r²SCAN+D3(BJ) predicts that hexagonal Cu-In compound CuIn (P6_3/mmc) (uniaxial strain ε = +1.5% along [1-100]) has a calculated band gap of 0.00 eV.

optB88-vdW predicts that HfZr4S3Se7 (P3m1) (+1% uniaxial strain along [11-20]) has a calculated band gap of 0.36 eV.

evGW@r²SCAN gives orthorhombic InGaS2Se (Cmc2_1) a calculated band gap of 2.83 eV.

HSE06 predicts that cubic Mo-Pt-Cu compound Mo6PtCu (Pm-3) has a calculated band gap of 0.00 eV.

optB88-vdW predicts that Mg4TaNbN6 (Cm) (+1.6% biaxial strain in the (100) plane) has a calculated band gap of 2.85 eV.

HSE06 gives monoclinic ordered Sc2Hf0.5Ti0.5Ir3 (C2/m) (ε_biax = +0.5% in the (100) plane) a calculated band gap of 0.00 eV.

PBEsol gives rhombohedral In7P3Bi2Sb2 (R3m) a calculated band gap of 0.00 eV.

HSE06 gives tetragonal rubidium chromium hydride Rb2CrH5 (P4/mmm) (remark: not the ground state) a calculated band gap of 3.20 eV.

HSE06 predicts that rhombohedral barium silver arsenide Ba2AgAs (R-3m) (lattice parameters set to Ba2AgP values) has a calculated band gap of 1.03 eV.

HSE06 predicts that monoclinic ordered Ga0.5Al1.5NP (Pm) (uniaxial strain ε = +1.5% along [001]) has a calculated band gap of 1.42 eV.

HISS predicts that tetragonal Ca-Sc-Ta-Cu compound CaScTaCu2 (I-4m2) (remark: doubtful: it relaxed to a cell whose proportions differ from the given one's by over 8%) has a calculated band gap of 0.00 eV.

vdW-DF3-opt2 predicts that tetragonal YAlO2S (P4mm) has a calculated band gap of 3.44 eV.

HSE06 gives monoclinic ordered ZnSnS1.5Se0.5 (Cm) a calculated band gap of 1.49 eV.

CAM-B3LYP predicts that M'-YTaO4 (P2/c) (+1% biaxial strain in the (100) plane) has a calculated band gap of 8.91 eV. In experiments on YTaO4 (P2/c), the optical gap is 5.1 eV (at an unstated temperature, from absorption and luminescence, on a powder).

HISS gives monoclinic PbHg5Se2Te4 (Cm) (at 2 gigapascals) a calculated band gap of 0.90 eV.

HISS predicts that orthorhombic strontium copper oxide Sr3Cu2O5 (Immm) has a calculated band gap of 0.00 eV.